HSE06+D3(BJ) run on triclinic C4H12F4O2S2Sn2 (space group P-1), pressure: 6 GPa finished: calculated lowest direct band-gap energy E_dir = 5.162 eV
GW (G0W0 from PBEsol) run on monoclinic O4Ru (space group C2/c), -2% biaxial strain parallel to (001) finished: calculated lowest direct band-gap energy E_dir = 4.743 eV
DFT (r2SCAN) run on rhombohedral HgSe2Te3Zn4 (space group R3m) finished: calculated lowest direct band-gap energy E_dir = 0.187 eV
hybrid DFT (HSE06) run on Ga2B3N5 (space group Cm), -1.5% biaxial strain in the (010) plane finished: calculated lowest direct band-gap energy E_dir = 5.237 eV, ΔE vs. the undeformed cell = 9.027 meV per atom, average in-plane stress (tensile positive) = -12.03 GPa
hybrid DFT (HSE06) run on monoclinic AlBa2PSn (space group P2_1/m) finished: calculated lowest direct band-gap energy E_dir = 0.829 eV
hybrid DFT (HSE06) run on CdGaSiN3 (space group Cc), on the lattice of ZnGaSiN3 finished: calculated lowest direct band-gap energy E_dir = 4.200 eV, median photon energy hν for optical transitions = 10.18 eV
r2SCAN+D3(BJ) run on C4H5N3Se (space group P-1), at 1.5 GPa finished: calculated lowest direct band-gap energy E_dir = 3.554 eV
DFT (LDA) run on BaAlGeH (space group P3m1), +1% uniaxial strain along [0001] finished: calculated lowest direct band-gap energy E_dir = 1.210 eV
hybrid DFT (HSE06) run on monoclinic CdF4H2 (space group C2/m), pressure: 7.5 GPa finished: calculated lowest direct band-gap energy E_dir = 7.319 eV, direction-averaged hole mass mh (harmonic mean) = 2.462 mₑ
evGW0@PBEsol run on tetragonal Mg2SnTe4 (space group I-42m) finished: calculated lowest direct band-gap energy E_dir = 2.409 eV
hybrid DFT (HSE06) run on LiNbO3-type ZnGeO3 (space group R3c), -1.6% biaxial strain in the (11-20) plane finished: calculated lowest direct band-gap energy E_dir = 3.869 eV, median photon energy hν for optical transitions = 12.19 eV
hybrid DFT (HSE06) run on rhombohedral Al5As4In2P3 (space group R3m), pressure: 3 GPa finished: calculated lowest direct band-gap energy E_dir = 2.028 eV
PBEsol0 run on PbGe3Te4 (space group R3m), at 3 GPa finished: calculated lowest direct band-gap energy E_dir = 1.503 eV, median photon energy hν for optical transitions = 2.991 eV
PBE0-1/3 run on rhombohedral MgTe (space group R3m) finished: calculated lowest direct band-gap energy E_dir = 4.497 eV, Voigt–Reuss–Hill shear modulus = 13.52 GPa, E_Hill = 36.27 GPa, second-order elastic constant C11 = 57.88 GPa, second-order elastic constant C12 = 30.96 GPa, second-order elastic constant C13 = 25.94 GPa; vs experimental value: MgTe (F-43m): band gap = 3.5 eV (quoted in the Experimental column of Table 1)
DFT (LDA) run on tetragonal Br6Cs2HgPd (space group I4/mmm) finished: calculated lowest direct band-gap energy E_dir = 1.304 eV
hybrid DFT (HSE06) run on CaPbSeS (space group P4mm) finished: calculated lowest direct band-gap energy E_dir = 0.975 eV, direction-averaged hole mass mh (harmonic mean) = 0.123 mₑ
HISS run on C14H14N4O6 (space group P-1), -1.5% uniaxial strain along [100] finished: calculated lowest direct band-gap energy E_dir = 4.221 eV
HSE06@PBE run on orthorhombic I3PbTl (space group Cmcm) finished: calculated lowest direct band-gap energy E_dir = 2.770 eV; vs experimental value: band gap = 2.3 eV
hybrid DFT (HSE06) run on kyanite (Al2SiO5) (space group P-1), -3.6% biaxial strain in the (100) plane, other dimensions held finished: calculated lowest direct band-gap energy E_dir = 8.585 eV; vs experimental value: unstrained Al2SiO5 (kyanite, P-1): band gap = 9.4 eV (300 K, normal-incidence specular reflectance)
hybrid DFT (HSE06) run on tetragonal AuFPbSe (space group P4/nmm) finished: calculated lowest direct band-gap energy E_dir = 1.684 eV, direction-averaged hole mass mh (harmonic mean) = 0.406 mₑ
DD-PBE0 run on orthorhombic Ag2AsF5O (space group Imm2) finished: calculated lowest direct band-gap energy E_dir = 5.717 eV
r2SCAN+rVV10 run on Tl2SnF2Cl4 (space group C2/m) finished: calculated lowest direct band-gap energy E_dir = 3.802 eV
HISS+SOC run on rhombohedral Cd3S2Te2Zn (space group R3m), +1% biaxial strain parallel to (0001), zero out-of-plane strain finished: calculated lowest direct band-gap energy E_dir = 0.979 eV
revTPSS run on body-centered tetragonal NbO2 (space group I4_1/a), -0.5% biaxial strain parallel to (001) finished: calculated lowest direct band-gap energy E_dir = 0.517 eV
GW (G0W0 from PBE) run on trigonal BaTe3Ti (space group P3m1) finished: calculated lowest direct band-gap energy E_dir = 0.869 eV
RS-DDH run on NO2 (space group P-1), at 1.5 GPa finished: calculated lowest direct band-gap energy E_dir = 6.193 eV
mTASK run on orthorhombic AsCu2K4Sb (space group Amm2), uniaxially strained by -1% along [100] finished: calculated lowest direct band-gap energy E_dir = 2.186 eV
hybrid DFT (HSE06) run on monoclinic SnTe (space group P2_1/m) finished: calculated lowest direct band-gap energy E_dir = 0.902 eV; vs experimental value: SnTe (rock salt, Fm-3m): band gap = 0.18 eV
GLLB-SC run on tetragonal O4TiZr (space group I-4m2) finished: calculated lowest direct band-gap energy E_dir = 4.686 eV; vs experimental value: O4TiZr (alloy, Pbcn): band gap = 3.65 eV (diffuse reflectance at room temperature)
r2SCAN+D3(BJ) run on orthorhombic I finished: calculated lowest direct band-gap energy E_dir = 1.333 eV; vs experimental value: band gap = 1.3 eV
DFT (LDA) run on rhombohedral CuS2Sc5Se6 (space group R3m), +1% biaxial strain parallel to (0001) finished: calculated lowest direct band-gap energy E_dir = 0.922 eV
r2SCAN-L run on trigonal Ge3NiPt2Ti3 (space group P3m1) finished: calculated lowest direct band-gap energy E_dir = 1.226 eV